Computed values

With DFT (PBEsol), we obtain for CdHg (P-6m2) an atomic volume of 22 Å³/atom.
Calculations on HfZrVRe3 (P6_3mc) with DFT (PBE) yield a density of states within about 0.4 eV of the Fermi energy of 0.789 states/eV per atom.
With B3LYP, we obtain for beta-trigermanium tetranitride (+2.25% axial strain along [1-100] at fixed cross-section) a computed E_g of 3.7 eV.
Calculations on Ge7Si (Amm2) (shear strain of +4.5% between the [001] and [100] directions) with DFT (PBE) (remark: without LO-TO splitting) yield a top zone-centre optical mode of 375 cm-1.
Measurements on Si (Fd-3m) find a volume of 20.02 Å³/atom (diffraction). Calculations on diamond cubic elemental silicon (Fd-3m) with r²SCAN+rVV10 yield an atomic volume of 20 Å³/atom.
With DFT (PBE), we obtain for B27 titanium monosilicide a density of states within about 0.2 eV of the Fermi energy of 0.312 states/eV per atom.
Calculations on Ga6AlSb2As5 (Cm) with mBJ yield a computed minimum vertical band gap of 0.768 eV.
Calculations on pirquitasite (AZTS) (I-4) with DFT (PBEsol) yield a computed E_g of 0.4 eV.
With MACE-MPA-0 (machine-learned potential), we obtain for Cd2SSe (R3m) (pressurized to 3 GPa) an atomic volume of 27 Å³/atom.
Calculations on Rb2NaFe2F7 (I4/mmm) with PBE+U yield a total magnetic moment per atom of 0.0 μB/atom.
With DFT (PBE), we obtain for LiNaCl2 (R-3m) (pressurized to 9 GPa) an atomic volume of 16 Å³/atom.
Calculations on Li2Nb2O3Se3 (R3) with SevenNet-l3i5 (machine-learned potential) (remark: without LO-TO splitting) yield a top zone-centre optical mode of 658 cm-1.
With PET-OMat-S (machine-learned potential), we obtain for InGaAlP3 (Imm2) a frequency of the lowest Γ-point optical mode (negative values denote imaginary frequencies) of 74.88 cm-1.
Calculations on PtPdSi (P42/mmc) with DFT (PBE) yield a calculated density of 11.62 g cm⁻³ and an average nearest-neighbour interatomic distance of 2.483 Å.
Calculations on Au3Ag3Bi2 (Pmm2) (with the lattice vectors of Au3Ag3Sn2) with DFT (PBEsol) yield an average nearest-neighbour interatomic distance of 2.840 Å and an average distance from the Bi site to its 12 nearest neighbors of 3.063 Å.
In the lab, Nb2O5 (phase not stated) shows a formation enthalpy of -463.2 kcal/mol (298 K). Calculations on diniobium pentoxide (I4/mmm) with r2SCAN meta-GGA yield a formation enthalpy of -2.8 eV/atom.
Calculations on Nd2O3 (P-3m1) with DFT (PBE) yield a total magnetic moment per atom of 1.2 μB/atom.
Calculations on Mn2Pd3Ag3 (I4mm) with DFT (PBEsol) (remark: doubtful: it includes the strain energy of another functional's geometry) yield a formation enthalpy of 0.0 eV/atom.
With PET-OMat-S (machine-learned potential), we obtain for rock-salt carborundum an energy relative to the P63mc (form 1) phase of 754.0 meV/atom.
With SevenNet-0 (machine-learned potential), we obtain for InFeO3 (R-3) (remark: without LO-TO splitting) a top zone-centre optical mode of 581 cm-1.
With rVV10, we obtain for SnCdS2 (P4mm) (pressurized to 2 GPa) an atomic volume of 24 Å³/atom.
Calculations on rutile tin(IV) oxide (under biaxial strain of +1.5% in the (110) plane, other dimensions fixed) with DFT-LDA yield a harmonic average of the effective mass of holes over crystal directions of 1.415 m_e, a strain energy per atom of 8.997 meV/atom and a mean biaxial stress (tension positive) of 7.573 GPa.
With DFT (PBEsol), we obtain for zinc pyroarsenate (C2/m) an electron effective mass of 0.26 m_e.
Experimentally, Ni2Si (P63/mmc) has a volume of 10.22 Å³/atom (diffraction). Calculations on θ-dinickel silicide with PET-OMat-S (machine-learned potential) yield an atomic volume of 11 Å³/atom.
With r2SCAN meta-GGA, we obtain for Y3Sc3InN7 (R3m) (biaxially strained by -0.75% in the (0001) plane) a computed E_g of 0.7 eV.
Calculations on MnCo7 (P4/mmm) with PET-OMat-S (machine-learned potential) yield a B_0 of 119 GPa.
With DFT (PBE), we obtain for PdNiGeSi (Pmc2_1) a density of states within about 0.2 eV of the Fermi energy of 0.294 states/eV per atom.
With DFT (PBE), we obtain for PtCu (P-6m2) an atomic volume of 14 Å³/atom.
Calculations on Ag2HgO2 (I4/mmm) with MACE-MPA-0 (machine-learned potential) yield a formation enthalpy of -0.2 eV/atom.
Calculations on GaAl2P2As (Imm2) with PET-OMat-S (machine-learned potential) yield a formation enthalpy of -0.5 eV/atom.
Calculations on Rb2AgInBr6 (Fm-3m) with PET-OMAD-S (machine-learned potential) yield a B_0 of 27 GPa.
Calculations on MnRhCd2 (Fm-3m) (at 3 GPa) with LDA (VWN) yield a total magnetic moment per atom of 0.9 μB/atom.